{"compound": "honeycomb layered BiNa3Ni2O6", "method": "r²SCAN+U", "volume [Å³ per atom]": 11.3}
{"compound": "Cu2Rb2Te4Zr", "space_group": "C222, #21", "method": "r²SCAN+rVV10", "volume [Å³ per atom]": 31.2}
{"compound": "Ge3La5", "space_group": "P63/mcm, #193", "method": "DFT-r2SCAN", "volume [Å³ per atom]": 30.7}
{"compound": "thortveitite-type Ge2In2O7", "space_group": "C2/m, #12", "method": "DFT-HSE06", "volume [Å³ per atom]": 13.0, "expt.": "volume 12.54 Å³/atom (diffraction)"}
{"compound": "AlLaPt", "space_group": "Pnma, #62", "method": "DFT-r2SCAN", "volume [Å³ per atom]": 21.8}
{"compound": "C3Pb4Y10", "space_group": "I4/mmm, #139", "method": "DFT-r2SCAN", "volume [Å³ per atom]": 24.9}
{"compound": "GaLaTe2", "space_group": "Pmc21, #26", "method": "DFT-r2SCAN", "volume [Å³ per atom]": 31.8}
{"compound": "KLiS", "space_group": "P4/nmm, #129", "method": "r²SCAN+rVV10", "volume [Å³ per atom]": 21.2}
{"compound": "La2ZnO4", "space_group": "Pnma", "method": "HSEsol", "volume [Å³ per atom]": 16.8}
{"compound": "Zr5Sb3O", "space_group": "P63/mcm", "method": "DFT-r2SCAN", "volume [Å³ per atom]": 19.6}
{"compound": "Ca17MgGa18Se18S27", "space_group": "P3m1", "method": "vdW-DF-cx", "volume [Å³ per atom]": 23.8}
{"compound": "AgCuGe2Li4", "space_group": "I-42d, #122", "method": "r²SCAN+rVV10", "volume [Å³ per atom]": 13.8}